Computed values

(110)-oriented chalcopyrite MgSiN2 surface, 6.5-Å-thick slab by PBE -> calculated band gap 2.3 eV; vs experiment: bulk MgSiN2 (wurtzite-type superstructure, orthorhombic, Pna21): band gap = 5.6 eV (powder, X-ray absorption and emission spectroscopy)
NaLi2N3C3O3 (Cm, no. 8) by PBEsol (remark: doubtful: it includes the strain energy of another functional's geometry) -> energy of formation -1.0 eV/atom
Zr4CN3 (Pm-3m, no. 221) by PBEsol -> energy of formation -1.7 eV/atom
tetragonal SrC2 (I4/mmm, no. 139) by PBEsol (remark: doubtful: it includes the strain energy of another functional's geometry) -> energy of formation 0.1 eV/atom; vs experiment: formation enthalpy = -18 kcal/mol, or -0.26 eV/atom (298 K)
(110)-oriented rock salt NaI surface, 4.5-Å-thick slab by r²SCAN -> calculated band gap 4.2 eV; vs experiment: bulk NaI (Fm-3m): band gap = 5.8 eV
CaCH2O3Cl (C2/m, no. 12) by PBEsol -> energy of formation -1.8 eV/atom
GeSi5 (P-3m1), Bi substituting for Ge, 1 in 8 by PBEsol -> lattice constant a 3.873 Å, lattice constant c 19.12 Å, mean distance from the doped site to its 4 nearest neighbours 2.620 Å, change in volume per atom 1.315 %
(100)-oriented HfNbO4 surface (Pmmn, no. 59), 5.4-Å-thick slab by PBE -> mean distance to the nearest neighbour 2.039 Å, distance between the film's outermost nuclei 3.742 Å, shortest distance between two atoms 1.928 Å